DFT results

antifluorite Li2Se (Fm-3m)
functional: MS2
a-axis lattice constant: 5.945 Å
expt.: a = 6.01 Å (cF12)

monoclinic AlI3 (P21/c)
functional: r2SCAN0
mean atomic volume: 45.2 Å3/atom
expt.: volume = 41.17 Å³/atom (diffraction)

cubic Mg2Sn, on the r2SCAN+rVV10 structure
functional: r2SCAN meta-GGA
remark: of the electrons alone, at long wavelengths
optical refractive index: 3.88
birefringence Δn: 0.000
expt.: refractive index = 4.2 (at 550 nm, approximate value)

A-type Ce2O3
functional: AM05
spin moment per Ce atom: 0.79 Bohr magnetons

hexagonal close-packed Zn
functional: r2SCAN-L
mean atomic volume: 15.2 Å3/atom
expt.: volume = 15.21 Å³/atom (diffraction)

Nb2SnC MAX phase
functional: BEEF-vdW
mean atomic volume: 16.1 Å3/atom

rock salt CeS
functional: r2SCAN meta-GGA
formation energy from the elements: -2.35 eV/atom
expt.: formation enthalpy = -459.4 kJ/mol (298 K)

monoclinic Na3AlF6 (P21/c)
functional: GGA-PBEsol
formation energy from the elements: -3.13 eV/atom
expt.: formation enthalpy = -3297 kJ/mol (cryolite, monoclinic, 298 K)

alpha-TeO2 (P41212), on the r2SCAN structure
functional: B3LYP
calculated band-gap energy: 4.59 eV
expt.: optical gap = 3.5 eV

ErVO4 (I41/amd)
functional: DFT-LDA
formation energy from the elements: -3.37 eV/atom

chalcanthite (CuSO4·5H2O)
functional: AM05
a-axis lattice constant: 5.913 Å
unit-cell parameter b: 5.991 Å
lattice parameter c: 11.356 Å
interaxial angle alpha: 79.03 degrees
unit-cell angle β: 81.80 degrees
angle between the a and b axes: 74.83 degrees
expt.: a = 5.968, b = 6.096, c = 10.637 Å (single crystal, 100 K, single-crystal X-ray diffraction, on the paper's own axes)

tetragonal CoTa2O6 (P42/mnm)
functional: PBE0
a-axis lattice constant: 4.747 Å
lattice parameter c: 9.147 Å
expt.: a = 4.734, c = 9.171 Å (300 K, powder X-ray diffraction)

CaCl2-type CaBr2
functional: r2SCANh
a-axis lattice constant: 6.587 Å
unit-cell parameter b: 6.931 Å
lattice parameter c: 4.338 Å
expt.: a = 6.584, b = 6.871, c = 4.342 Å (diffraction, on the paper's own axes)

EuIn2As2 (P63/mmc)
functional: revPBE+D3
net magnetization: 1.40 μB/atom
expt.: saturation moment per atom = 1.38 μB (single crystal, in a saturating field, 2 K, magnetization isotherm)

cubic BAs (F-43m)
functional: vdW-DF2
a-axis lattice constant: 4.905 Å
expt.: a = 4.777 Å (cubic, 298 K)

cubic NbFeSb (F-43m)
functional: HSE06 hybrid DFT
calculated band-gap energy: 1.26 eV
expt.: band gap = 0.51 eV (at an unstated temperature, from high-temperature transport measurements)

orthorhombic BaTi4O9 (Pmmn)
functional: r2SCAN0
calculated direct band gap: 5.85 eV

iridarsenite (IrAs2) (P21/c)
functional: r2SCAN meta-GGA
lattice parameter c: 6.191 Å
unit-cell angle β: 112.91 degrees
expt.: a = 6.055, b = 6.072, c = 6.159 Å (powder, on the paper's own axes)

orthorhombic CsSnI3 (Pnma), on the r2SCAN+rVV10 structure
functional: G0W0 from HSE06
remark: it relaxed far from the starting structure
calculated band-gap energy: 1.62 eV

CeRh3 (Pm-3m)
functional: r2SCAN meta-GGA
a-axis lattice constant: 4.032 Å
expt.: a = 4.023 Å (Cu3Au type)

fluorite CdF2 (Fm-3m)
functional: revPBE
C33: 150 GPa
C44: 11.8 GPa
C66: 11.8 GPa
expt.: C44 = 21.8 GPa (cubic)

beta-brass (CuZn) (Pm-3m)
functional: PBE+D3
bulk modulus B: 136 GPa
expt.: bulk modulus = 116.2 GPa (from measured elastic constants)

La4InSbS9 (P41212)
functional: B3LYP
remark: it relaxed far from the starting structure
calculated band-gap energy: 3.58 eV
expt.: optical gap = 2.07 eV

monoclinic Rb2CO3 (P21/c)
functional: PET-OMat (a learned potential that was trained on PBE), at its own relaxed structure and not DFT's
formation energy from the elements: -1.74 eV/atom
expt.: formation enthalpy = -269.6 kcal/mol, or -1.949 eV/atom (298 K)

hausmannite (Mn3O4)
functional: vdW-DF3-opt2
C33: 150 GPa
C44: 42.6 GPa
C66: 26.0 GPa

A15 V3Sn
functional: vdW-DF3-opt2
net magnetization: 0.00 μB/atom

orthorhombic Ga2SnGeS6 (Fdd2)
functional: r2SCAN0
formation energy from the elements: -0.62 eV/atom

diamond cubic Si (Fd-3m)
functional: r2SCAN meta-GGA
cohesive energy E_coh: 4.67 eV/atom
expt.: cohesive energy = 4.68 eV per atom (sublimation energy)

cubic LiF (Fm-3m)
functional: PBE0
formation energy from the elements: -3.07 eV/atom
expt.: formation enthalpy = -616 kJ/mol (298 K)

trigonal Mg3Bi2
functional: rVV10
mean atomic volume: 29.0 Å3/atom

monoclinic V6O13 (C2/m)
functional: revPBE
bulk modulus B: 129 GPa

orthorhombic NaMnF3 (Pnma)
functional: vdW-DF3-opt2
formation energy from the elements: -2.62 eV/atom